Simulation summary

We ran GGA-PBEsol on the niobium tungsten oxide NbW3O8 in No. 65 (+4.5% [001] uniaxial strain, lateral dimensions fixed) (remark: doubtful: the cells may differ in a second way, such as a distortion that only some of them made, so their differences needn't come from the stated change) and found that its avg. NN distance rNN is 2.010 Å, its minimum first-shell distance around O is 1.973 Å and its distance from oxygen to the furthest atom in its first coordination sphere is 2.122 Å.

We ran PET-MAD-S 1.6 (machine-learned potential) on w-BN in No. 186 and found that its atomic volume is 5.9 Å^3/atom. In the lab, BN (F-43m) shows a volume of 5.91 Å³/atom (diffraction).

When intermetallic Co3Fe in No. 12 (+2.4% (001) biaxial strain) is calculated with GGA-PBEsol, the calculated band gap is 0.00 eV.

We ran LDA on SnTiS2Se2 in P3m1 (-0.5% biaxial strain in the (0001) plane) and found that its atomic volume is 20.9 Å^3/atom.

We ran r²SCAN on the scandium indium nitride Sc4InN5 in No. 139 and found that its atomic volume is 11.6 Å^3/atom.

We ran GGA-PBEsol on tetragonal PbTiO3 in P4mm and found that its lowest zone-center optical phonon frequency (negative if imaginary) is 89.05 1/cm, its relative permittivity εr (electronic contribution, averaged over directions) is 7.197, its static refractive index n(0) averaged over directions is 2.683 and its refractive index difference ne − no is -0.110. In experiments on it, the electronic permittivity is 6.25 and the refractive index is 2.668 (ceramic, at 633 nm, 300 K, ellipsometry).

When S2 Se1 Sn3 in No. 12 is calculated with HSE06@PBE, the calculated band gap is 0.53 eV.

We ran GGA-PBE on CoCuAl2 in P4/mmm (at 2 GPa) and found that its density of states N(E) averaged over approximately EF ± 0.2 eV is 0.366 states/eV per atom, its spin polarization near EF is 1.91 % and its maximum spin magnetic moment on a single atom is 0.511 μB.

We ran MACE-MPA-0+D3(BJ) (machine-learned potential) on Ba1 Cl1 P1 Yb1 in No. 160 and found that its formation energy per atom is -1.79 eV/atom.

We ran r²SCAN on NiPdGeSi in Pmn21 and found that its formation energy per atom is -0.37 eV/atom.

When Ge1 O3 Sn1 in No. 221 is calculated with GGA-PBE (remark: without LO-TO splitting), the highest phonon wavenumber at q = 0 (without LO–TO splitting) is 696 1/cm.

We ran PW91 on Ag1 H2 Li1 O2 in No. 28 (P = 6 GPa) (remark: doubtful) and found that its calculated lowest direct bandgap is 0.834 eV.